Calculations on tetragonal Li4SrSe2I2 (P4/mmm) with PET-OMAD-S (machine-learned potential) yield a mean atomic volume of 27.3 A^3/atom. With DFT (PBEsol), we obtain for orthorhombic TiPtSi2 (Pmmm) a mean atomic volume of 13.9 A^3/atom. Calculations on hexagonal Na6NAs (P-6m2) with PET-MAD-S 1.6 (machine-learned potential) yield a mean atomic volume of 20.5 A^3/atom. With rVV10, we obtain for L10 PdZn (P4/mmm) (+1.6% uniaxial strain along [001]) a mean atomic volume of 14.8 A^3/atom. As measured, unstrained PdZn (P4/mmm) has a volume of 14.06 Å³/atom (diffraction). With revTPSS, we obtain for iridium a mean atomic volume of 14.1 A^3/atom. As measured, it has a volume of 14.15 Å³/atom (diffraction). With SevenNet-l3i5 (machine-learned potential), we obtain for tetragonal SrCaZr2O6 (P4/mmm) a mean atomic volume of 14.6 A^3/atom. Calculations on NaTl-type LiCd with DFT (PBE) yield a mean atomic volume of 19.1 A^3/atom. Calculations on cubic tin(IV) nitride (I-43d) with rev-vdW-DF2 yield a mean atomic volume of 15.4 A^3/atom. With DFT (PBEsol), we obtain for orthorhombic lutetium orthotantalate (Cmc21) (at 10 GPa) a mean atomic volume of 11.9 A^3/atom. When LuTaO4 (P2/c) at ambient pressure is measured, the volume is 11.92 Å³/atom (diffraction). Calculations on beta-FeB (Pnma) (spins alternating (010) planes) with DFT (PBE) yield a mean atomic volume of 8.0 A^3/atom. As measured, FeB (Pnma) has a volume of 8.23 Å³/atom (300 K, diffraction). With SevenNet-0 (machine-learned potential), we obtain for Hf2GeSiO8 (I-4m2) a mean atomic volume of 11.4 A^3/atom. With PET-MAD-S 1.6 (machine-learned potential), we obtain for Sr2CaTi3O9 (P4/mmm) a mean atomic volume of 11.7 A^3/atom. With DFT (PBE), we obtain for monoclinic Hf3Zr3CN5 (Cm) (uniaxial [100] strain of +2%) a mean atomic volume of 12.2 A^3/atom. With DFT (r2SCAN), we obtain for orthorhombic Ba3ZrTi2O9 (Amm2) a mean atomic volume of 13.5 A^3/atom. With Stillinger-Weber (force field), we obtain for trigonal Cd6SeSTe4 (P3) a mean atomic volume of 31.2 A^3/atom. Calculations on tetragonal CaNi2O4 (I41/a) (+2.4% isotropic strain within the (001) plane) with DFT (PBEsol) yield a mean atomic volume of 11.0 A^3/atom.